Calculated properties

* BaCaCdAs2 (Cmc21): GGA-PBEsol electron band mass 0.32 mₑ
* Tl2SnPbBr6 (R3): BLYP volume per atom 42.3 Å³/atom
* magnesium aluminum oxide spinel, -3% biaxial strain in the (110) plane: r²SCAN density 3.733 g/cm^3, mean distance to the closest neighbouring atom 1.884 Å, shortest bond length from O to its first coordination sphere 1.877 Å, maximum first-shell bond length around oxygen 1.922 Å, ε⊥ (normal to the (110) plane) 2.078 % [measured: unstrained MgAl2O4 (spinel, Fd-3m): density 3.58 g/cm³]
* TiNbSi (I4mm): HISS computed E_gap 0.00 eV
* NaCoF6 (R-3): CHGNet 0.3.0 (machine-learned potential) volume per atom 14.0 Å³/atom
* In3BN2P2 (P-4m2), +1.5% biaxial strain in the (001) plane, other dimensions held: HSE frequency of the lowest Γ-point optical mode (negative values denote imaginary frequencies) 78.39 cm-1
* TlSe-type InGaTe2 (I4/mcm): GGA-PBEsol (remark: without LO-TO splitting) top zone-centre optical mode 218 cm-1
* Zn2CdHgS3Se (Pm): GGA-PBEsol formation energy from the elements -0.58 eV per atom
* cadmium orthostannate (Pbam): LDA formation energy from the elements -1.50 eV per atom
* MgPd5Te (P4/mmm): GGA-PBEsol (remark: without LO-TO splitting) top zone-centre optical mode 268 cm-1
* Cr7Ir (I4/mmm): r²SCAN (remark: doubtful; without LO-TO splitting) top zone-centre optical mode 301 cm-1
* KMoCl6 (R-3): r²SCAN volume per atom 29.0 Å³/atom
* 2H-TaS2 (P63/mmc): rev-vdW-DF2 (remark: without LO-TO splitting) top zone-centre optical mode 395 cm-1 [measured: highest zone-centre phonon 400 cm⁻¹ (2H, Raman spectroscopy)]
* Mg4CdO5 (I4/m): mTASK electron band mass 0.37 mₑ
* Ga4As2PSb (I-4): GFN1-xTB (tight binding) K0 60 GPa
* Mg2RuGa3 (R-3m): GGA-PBEsol length of lattice vector a 5.231 Å, cell length c 12.37 Å, density 6.101 g/cm^3, mean distance to the closest neighbouring atom 2.680 Å